DFT-PBEsol predicts that a (100)-oriented surface of tungsten iron cobalt phosphide WFeCo2P2 (Pmn21) (7.2 Å thin film) has a surface energy of 2.65 J/m2.

DFT-PBEsol gives a (110)-oriented surface of HfTiGe2Si2 (F222) (10.7 Å thin film) a work function φ of 4.10 eV.

HSE03 gives a sheet of InCr3O4Cl4 a maximum local spin moment of 2.523 Bohr magnetons.

DFT-PBE predicts that As_Si (site 3 of 4) in hafnium zirconium titanium silicide HfZrTi2Si4 (Pm) (12.5% As doping) has a N(E) within ~0.4 eV of EF of 0.408 states/eV per atom.

rev-vdW-DF2 gives a freestanding sheet of orthorhombic GeSe (2-layer slab) an EA of 3.70 eV. Experiment gives GeSe (Pnma) an electron affinity of 4.27 eV (ionisation energy less the band gap).

DFT-r2SCAN gives a thin film exposing the (001) face of Ru (thickness t ≈ 9 Å) a work function φ of 4.84 eV.

DFT-PBEsol predicts that SiGe7 (P3m1) has an a of 3.991 angstrom and a c-axis length of 13.06 angstrom.

DFT-PBE gives the (010) surface of Ta3CN2 (Amm2) (13.8 Å film) a N(E) within ~0.2 eV of EF of 0.367 states/eV per atom.